Simulation summary

Formula & Space group & System & Method & Calculated bandgap energy [eV] & experiment \\
\hline
Sc2TaNbO8 & Cm & - & r2SCAN & 3.47 & - \\
ordered Hf0.5Zr0.5O2 & I4_1/a & - & PBEsol0 & 6.64 & - \\
AgCuAl2O4 & P-6m2 & (11-20) surface, 5.8 Å thick & PBE & 1.12 & - \\
InSbSTe2 & R3m & 2D form, 1 layer thick & MS2 & 0.53 & - \\
In3SbPAs & P3m1 & - & HSE06+D3(BJ) & 0.00 & - \\
phenacite-type Ge3N4 & - & (0001) surface, 7.8 Å thick & HSE06@PBE & 1.86 & - \\
PtSeTe & P3m1 & 2D form, 4 layers thick & PBE & 0.00 & - \\
WS2 & - & 2D form & HSE06 & 2.46 & - \\
CaCuP & P6_3/mmc & (11-20) surface, 6.0 Å thick & PBEsol & 0.50 & CaCuP (hexagonal, planar Cu-P sheets, P63/mmc): band gap 0.9 eV (film, optical transmission and reflection) \\
rocksalt LuBi & - & (001) surface, 12.4 Å thick & PBEsol & 0.00 & bulk LuBi (Fm-3m): band gap 0 eV (metallic, no gap) \\
rock-salt TlBr & Fm-3m & - & HSE06@PBE & 2.50 & TlBr (cubic, Pm-3m): band gap 2.68 eV (298 K) \\
KAlTe2 & I4/mcm & (101) surface, 10.7 Å thick & LDA & 1.78 & - \\
Ca2PI & R-3m & (11-20) surface, 17.2 Å film & r2SCAN & 1.71 & - \\
cubic InP & F-43m & - & PBE & 0.44 & band gap 1.35 eV (cubic (-43m)) \\
TaNbO5 & Cm & (010) surface, 7.7 Å thick & PBEsol & 2.44 & - \\
Pd2Au3Ag & C2/m & (100) surface, 4.6 Å film & PBEsol & 0.00 & - \\
ordered CdS0.2Se0.8 & R3m & (11-20) surface, 8.7 Å thick & PBE & 1.40 & - \\
GaAlSbAs & R3m & - & HSE06@PBE & 1.12 & - \\
BaFe2PAs & I4mm & - & RPBE & 0.00 & - \\
Bi2Te3 & R-3m & 2D form, 3 layers thick & HSE06@PBE & 0.72 & Bi2Te3 (rhombohedral tetradymite, R-3m): band gap 0.14 eV (film, 10 layers, 300 K, ARPES) \\
Mg2ZnO3 & C2/m & - & PW91 & 2.78 & - \\
RuTi & R-3m & - & PBEsol & 0.00 & RuTi (B2, Pm-3m): band gap 0 eV (a metal, no gap) \\
rocksalt CaO & - & (110) surface, 8.6 Å thick & PBE & 1.98 & bulk CaO (rocksalt, Fm-3m): band gap 6.9 eV \\
GeC & P-6m2 & sheet, 1 layer & HSE06@PBE & 2.83 & - \\